Simulation summary

At the r2SCAN meta-GGA level, gallium antimonide (GaSb) shows a Hill shear modulus of 34.75 GPa, a Young's modulus (Voigt–Reuss–Hill average) of 85.67 GPa, an elastic tensor component C11 of 86.36 GPa, an elastic tensor component C12 of 36.87 GPa, an elastic tensor component C44 of 43.64 GPa and an isotropic Poisson ratio (VRH) of 0.233. As measured, GaSb (F-43m) has a shear modulus of 35.4 GPa (zincblende, isotropic polycrystal average), a Young's modulus of 88 GPa (zincblende, isotropic polycrystal average), a C11 of 89.7 GPa (single crystal, 298 K, adiabatic), a C12 of 40 GPa, a C44 of 43.25 GPa (zincblende, single crystal, 298 K) and a Poisson's ratio of 0.248 (isotropic average of measured elastic constants). At the r2SCAN meta-GGA level, Th2Sn3Bi3 (R-3m) (2:2 superlattice) shows a ΔE_f of -0.39 eV per atom. At the MACE-MPA-0 (machine-learned potential) level, Mg3Sn3S4Se2 (P2/c) (2:2 superlattice) shows a volume per atom of 22.8 Å³ per atom. According to DFT (PBEsol), ZrSnS4 (Cmmm) has an a of 8.507 angstrom, a b-axis length of 8.625 angstrom, a unit-cell parameter c of 3.719 angstrom, a D_calc of 4.116 g/cm³, an average nearest-neighbor distance ⟨d_NN⟩ of 2.507 angstrom and a mean interatomic distance between sulfur and its 3 nearest neighbouring atoms of 2.538 angstrom. According to DFT (PBEsol), Ru4CuNi (P-3m1) (1:1 superlattice) has a D_calc of 11.40 g/cm³, an average nearest-neighbor distance ⟨d_NN⟩ of 2.592 angstrom, an a of 2.640 angstrom, a unit-cell parameter c of 12.70 angstrom, a mean interatomic distance between nickel and its 12 nearest neighbouring atoms of 2.618 angstrom and a mean interatomic distance between copper and its 12 nearest neighbouring atoms of 2.646 angstrom. At the DFT (PBEsol) level, ErThAu2 (Pmma) (1 + 1 superlattice) shows a volume per atom of 24.4 Å³ per atom. At the rSCAN level, a freestanding sheet of vanadium disulfide (VS2) shows a magnetic moment of 0.33 μB per atom. At the r2SCAN meta-GGA level, TaNbAsP (Cm) (1:1 superlattice) shows a calculated electronic band gap of 0.00 eV. According to DFT (PBE), Li2BSb (Fm-3m) (remark: doubtful) has a DOS within ~0.4 eV of E_F of 0.230 states/eV per atom. According to DFT (PBE), FeCo2CSn (P4/mmm) has a ΔE_f of 0.00 eV per atom. At the DFT-LDA level, a freestanding sheet of niobium disulfide (NbS2) (bilayer, parallel stacking, S over S) shows a DOS within ~0.2 eV of E_F of 0.631 states/eV per atom. At the DFT (PBE) level, SnSSe (I2_12_12_1) shows a D_calc of 3.883 g/cm³, an average nearest-neighbor distance ⟨d_NN⟩ of 2.484 angstrom, an a of 6.093 angstrom, a b-axis length of 6.345 angstrom, a unit-cell parameter c of 10.16 angstrom and a mean interatomic distance between tin and its 4 nearest neighbouring atoms of 2.505 angstrom.